Calculated properties

Calculations on tetragonal Al4CuMn [P4/mmm] with optB86b-vdW yield a DOS within ~0.2 eV of EF of 0.265 states/eV per atom.
Calculations on monoclinic HgLi2S2SnTe2 [C2] with PET-OMAD-S+D3(BJ) (machine-learned potential) yield a ΔE vs. Fmm2 order of -6.542 meV per atom.
With MACE-MPA-0 (machine-learned potential), we obtain for AgAuAl2O4 [P-6m2] a ΔEf of -2.05 eV per atom.
Calculations on trigonal Ge2HgS2Te [P-3m1] (at 1.5 GPa) with PET-MAD-S 1.6 (machine-learned potential) yield a volume of 21.9 A^3/atom.
With HSE06+D3(BJ), we obtain for orthorhombic C5H3Br2N [Fmm2] a ΔEf of -0.01 eV per atom.
With GGA-PBEsol, we obtain for rhombohedral copper(II) hexafluorosilicate [R-3] a net magnetic moment μ of 0.12 Bohr magnetons per atom.
Calculations on monoclinic Co2Fe8Mn [C2/m] with MACE-MPA-0 (machine-learned potential) yield a Hill shear modulus of 92.77 GPa, a Young's modulus (Voigt–Reuss–Hill average) of 240.4 GPa, a Hill-averaged Poisson ratio of 0.296, a longitudinal sound velocity vl (polycrystalline) of 6.333 km s⁻¹, a transverse elastic wave velocity in the polycrystal of 3.410 km s⁻¹ and a Debye temperature ΘD from the average sound velocity of 498.9 K.
Calculations on tetragonal Al2CoIr2 [I4/mmm] with GGA-PBEsol yield a net magnetic moment μ of 0.53 Bohr magnetons per atom.
With HSE06, we obtain for MgVO3 [Cmcm] (+1.6% biaxial strain in the (100) plane) a unit-cell parameter a of 5.221 angstrom, a b lattice parameter of 10.25 angstrom, a unit-cell edge length c of 5.304 angstrom, a density ρ of 2.885 g/cm3, a mean distance to the closest neighbouring atom of 1.834 angstrom and a shortest O–neighbor distance in the first coordination shell of 1.645 angstrom.
Calculations on TlSe-type InGaSe2 [I4/mcm] with AM05 (remark: doubtful: it includes the strain energy of another functional's geometry) yield a ΔEf of -0.47 eV per atom.
With LC-ωPBE, we obtain for triclinic C9H5N [P-1] (+1.5% biaxial strain in the (001) plane, other dimensions held) a calculated energy band gap of 9.12 eV.
With AM05, we obtain for monoclinic NbPd4Ti [C2/m] (on the lattice of TiVPd4) a DOS within ~0.2 eV of EF of 0.722 states/eV per atom.
Calculations on hexagonal CoMn5 [P-62m] (+1.5% shear strain between [0001] and [11-20]) with rSCAN yield a DOS within ~0.2 eV of EF of 1.172 states/eV per atom.
With GGA-PBEsol, we obtain for PtNi [Pmmn] a DOS within ~0.2 eV of EF of 1.522 states/eV per atom, a spin polarization near the Fermi level of -56.08 %, a maximum spin magnetic moment on a single atom of 0.733 μB, a magneto-crystalline anisotropy energy per atom (positive values indicate an easy axis) of 0.587 meV per atom, a volumetric magnetocrystalline anisotropy Kmc (positive for easy axis, negative for easy plane) of 7.271 MJ/m³ and an orbital contribution to the magnetic moment of the most magnetic element of 0.023 μB. As measured, Ni0.5Pt0.5 (alloy, Fm-3m) has an ordered moment of 0.28 μB (for Ni, magnetic diffuse neutron scattering).
With rev-vdW-DF2, we obtain for In2AlGa3Se6 [P-1] (P-1 order with 40% unlike pairs) a hole effective mass (harmonic mean over directions) of 1.056 m₀ and a ΔE vs. Cm order of 0.264 meV per atom.
With r²SCAN, we obtain for rhombohedral CuLaO3 (-3% uniaxial strain along [0001]) a DOS within ~0.2 eV of EF of 0.255 states/eV per atom, an E(ε) − E(0) of 7.563 meV per atom and a uniaxial stress (+ tensile, − compressive) of -6.791 GPa.